{"compound": "RhSrBaGe", "space_group": "R3m", "system": "N_i[0], periodic cell with 28 atoms", "method": "HISS", "electronic density of states near the Fermi level (within about 0.4 eV) [states/eV per atom]": 0.733}
{"compound": "Cu3SrBaO5", "space_group": "Amm2", "method": "r2SCAN", "mean bond length at the Ba site for 8-fold coordination [Å]": 2.726}
{"compound": "AmRbCO5", "space_group": "P63/mmc", "system": "Hf_Am, 1 of 6 replaced", "method": "r2SCAN", "net spin magnetic moment per cell [Bohr magnetons]": 19, "maximum site-projected spin moment [Bohr magnetons]": 3.395}
{"compound": "Ru3Co2Ni", "space_group": "P3m1", "system": "(11-20) surface, 7.9 Å film", "method": "HSE06", "calculated band gap Eg [eV]": 0.00}
{"compound": "calcium-intercalated graphite (CaC6)", "system": "(10-10) face, 3.7 Å slab", "method": "v2-sregTM", "work function φ [eV]": 4.57}
{"compound": "Sn2Pb6Se3Te5", "space_group": "Amm2", "system": "Pb_i[0], periodic cell with 32 atoms", "method": "PBEsol", "calculated E_LUMO − E_HOMO [eV]": 0.000}
{"compound": "Ag2Rb4As2SeS7", "space_group": "P1", "system": "near configuration", "method": "r²SCAN+D3(BJ)", "calculated maximum gap around the Fermi energy [eV]": 1.657, "calculated E_LUMO − E_HOMO [eV]": 1.657}
{"compound": "WB", "space_group": "P21/m", "method": "MACE-MPA-0 (machine-learned potential)", "mean atomic volume [Å3/atom]": 10.4, "measured": "WB (I41/amd): volume 10.27 Å³/atom (diffraction)"}
{"compound": "Al5Cr2Hf", "space_group": "C2/m", "system": "Hf_Al[0] (next to 8 Al and 4 Hf), supercell size: 32 atoms, reference: pure elements", "method": "vdW-DF3-opt2", "remark": "doubtful: it includes the strain energy of another functional's geometry", "formation energy [eV]": 1.06}
{"compound": "Cd5Hg2S6Se", "space_group": "Imm2", "system": "neutral Cd-on-Hg antisite (next to 4 S), 28-atom cell", "method": "r2SCAN", "mean radial shift ⟨Δr⟩ of the defect's first neighbours (negative if inward) [Å]": -0.020, "largest atomic shift in the host crystal [Å]": 0.025}
{"compound": "Ga3Zn6Sr2", "space_group": "P-62m", "system": "(10-10) face, 6.7 Å slab", "method": "r2SCAN", "work function φ [eV]": 3.40}
{"compound": "NiCu", "space_group": "P63/mmc", "system": "neutral Cu-on-Ni antisite, 36-atom cell, Cu-rich", "method": "r2SCAN", "formation energy [eV]": -0.17}